With r2SCANh, we obtain for C₆H₆In₂F₂Se₄ in P1̄ (at 1 GPa) a calculated lowest direct bandgap of 3.812 eV.

With HISS, we obtain for Cd₂Si₂Sb₃P in C2 a calculated lowest direct bandgap of 1.392 eV.

With r2SCAN, we obtain for CdSnMg2Te4 in I-4 a calculated lowest direct bandgap of 1.744 eV.

With HSE06, we obtain for Ga₂BaB₂S₇ in R32 a calculated lowest direct bandgap of 2.897 eV.

Calculations on SiF₄ in I4̄3m (at 2 GPa) with M11 yield a calculated lowest direct bandgap of 16.92 eV.

With evGW0@r2SCAN, we obtain for Zn₄PbSSe₄ in I4̄m2 a calculated lowest direct bandgap of 2.195 eV.

With r2SCANh, we obtain for SrB₂PbO₆ in R3̄ a calculated lowest direct bandgap of 4.200 eV.

Calculations on pentaerythritol (C₅H₁₂O₄) (at 4 GPa) with LDA yield a calculated lowest direct bandgap of 5.177 eV.

With HSE06, we obtain for SrCd2Cl6 in C2/m a calculated lowest direct bandgap of 4.964 eV.

Calculations on WCaO₄ in P2/c with r2SCAN0 yield a calculated lowest direct bandgap of 6.288 eV.

Experimentally, LuLaO3 (Pnma) has an optical gap of 5.6 eV (at an unstated temperature, on a single crystal). With HSE06@PBE, we obtain for perovskite LuLaO₃ (remark: doubtful: a single step from semilocal orbitals may not be sound here) a calculated lowest direct bandgap of 7.502 eV.

Calculations on Al₂Se₃S₂ in Cm (ε_[010] = -2%, uniaxial) with PBEsol yield a calculated lowest direct bandgap of 2.044 eV.

With HSE06, we obtain for La₂Cs₂SSe₃ in P3m1 a calculated lowest direct bandgap of 3.365 eV and a hole effective mass m_h* harmonically averaged over directions of 0.820 m_0.

Calculations on HfZrSnS6 in R-3 with PBE0 yield a calculated lowest direct bandgap of 2.577 eV.

Calculations on Al₂YLaO₆ in Imm2 (at 3 GPa) with HSE06@PBE yield a calculated lowest direct bandgap of 5.997 eV.

Measurements on unstrained SiO2 (P42/mnm) find an optical gap of 8.75 eV (single crystal, 290 K, optical absorption threshold). With LDA, we obtain for SiO₂ in P2₁/c ((001)-plane biaxial strain: -3%, cell clamped out of plane) a calculated lowest direct bandgap of 5.664 eV.

As measured, unstrained SnZnCu2Se4 (kesterite, I-4) has a band gap of 1.05 eV (300 K, direct). Calculations on kesterite SnZnCu₂Se₄ in I4̄ (ε_[100] = -3%, uniaxial) with HSE06 yield a calculated lowest direct bandgap of 0.746 eV.

In experiments on unstrained Cu2CdSnS4 (tetragonal, I-42m), the band gap is 1.4 eV. With HSE06, we obtain for stannite Cu2CdSnS4 in I-42m (+1% uniaxial strain along [110]) a calculated lowest direct bandgap of 1.203 eV, an energy relative to the unstrained structure of 0.486 meV atom⁻¹ and a uniaxial stress σ (positive in tension) of 0.774 GPa.

Calculations on CdNaPS₄ in I4̄ with HSE06 yield a calculated lowest direct bandgap of 4.506 eV and a hole effective mass m_h* harmonically averaged over directions of 1.622 m_0.

When Ag2ZnSiS4 (monoclinic, Pc) at ambient pressure is measured, the band gap is 3.28 eV (direct). Calculations on Ag2ZnSiS4 in Pc (at 6 GPa) with r2SCANh yield a calculated lowest direct bandgap of 3.271 eV.

Calculations on 2H delafossite AlCuO₂ ((101̄0)-plane biaxial strain: +1.5%, cell clamped out of plane) with HSEsol yield a calculated lowest direct bandgap of 3.929 eV.

Calculations on VLaSe₄ in I4₁/a with evGW@r2SCAN yield a calculated lowest direct bandgap of 1.871 eV.

Calculations on GaKCs₂F₆ in Fm3̄m (ε_[001] = +1%, uniaxial) with HSE06 yield a calculated lowest direct bandgap of 8.454 eV, an energy relative to the unstrained structure of 0.201 meV atom⁻¹ and a uniaxial stress σ (positive in tension) of 0.532 GPa.

With M05-2X, we obtain for SnRhTe in P2₁/c a calculated lowest direct bandgap of 2.713 eV.

With HSE06, we obtain for AlIrNbLi in F4̄3m a calculated lowest direct bandgap of 1.561 eV and a hole effective mass m_h* harmonically averaged over directions of 0.258 m_0.

With r2SCAN, we obtain for ZnMgSi₂P₄O₁₆ in C2/m a calculated lowest direct bandgap of 5.421 eV.

With HSE06, we obtain for Sn₂Cd₂PSb₃ in C2 (-2.4% biaxial strain parallel to (001)) a calculated lowest direct bandgap of 0.302 eV.

Calculations on Hg₅Mg₃S₇Se in P3m1 with B3LYP yield a calculated lowest direct bandgap of 0.902 eV.

Calculations on WInN₃ in Pmc2₁ (+1% biaxial strain parallel to (001)) with HSE06 yield a calculated lowest direct bandgap of 2.011 eV and a median optical transition energy E_med of 4.748 eV.

Calculations on MgMo5Te8 in F-43m with B1WC yield a calculated lowest direct bandgap of 0.869 eV.

With SG4, we obtain for Pb₄MgSSe₄ in I4/m (-1% biaxial strain parallel to (001)) (remark: doubtful: the k-points may have missed a band edge, or a crossing of bands) a calculated lowest direct bandgap of 0.764 eV.

With sX-LDA, we obtain for C₂I₄O₂Pt₂ in C2/c (-0.8% biaxial strain parallel to (010)) a calculated lowest direct bandgap of 2.163 eV.